DFT results

- CsCl-type PdIn: AM05 volume per atom 17.1 Å^3/atom
- K2Sn2S5 (C2/c): optB86b-vdW volume per atom 26.3 Å^3/atom
- Ba3Cr2O8 (R-3m): revPBE heat of formation -2.39 eV atom⁻¹
- SrBi2Nb2O9 (Cmc21): DFT (PBE) maximum phonon frequency at Γ with the non-analytical term correction 843 cm^-1
- HfAu (P4/nmm): r2SCAN+D4 volume per atom 19.2 Å^3/atom
- cubic BaSnO3 (Pm-3m): B3LYP lattice parameter a 4.168 Å [lab value: a = 4.117 Å (cubic)]
- 2MC-Sb5O7I: LAK lattice parameter a 6.976 Å, unit-cell parameter b 13.083 Å, cell length c 13.944 Å, angle between the a and c axes 120.45 degrees
- fcc Ir (Fm-3m): optB88-vdW single-crystal elastic constant C33 569 GPa, single-crystal elastic constant C44 244 GPa, single-crystal elastic constant C66 244 GPa [lab value: C44 256 GPa (fcc, 298 K)]
- hexagonal close-packed Tm: hybrid DFT (HSE06) volume per atom 31.2 Å^3/atom [lab value: volume 30.10 Å³/atom (diffraction)]
- EuF2 (Fm-3m): rVV10 site-resolved spin magnetic moment of Eu 6.68 μ_B
- orthorhombic PdSe2 (Pbca): rVV10 volume per atom 22.4 Å^3/atom [lab value: volume 21.20 Å³/atom (diffraction)]
- orthorhombic EuMnO3: DFT (PBE) volume per atom 11.4 Å^3/atom [lab value: volume 11.67 Å³/atom (diffraction)]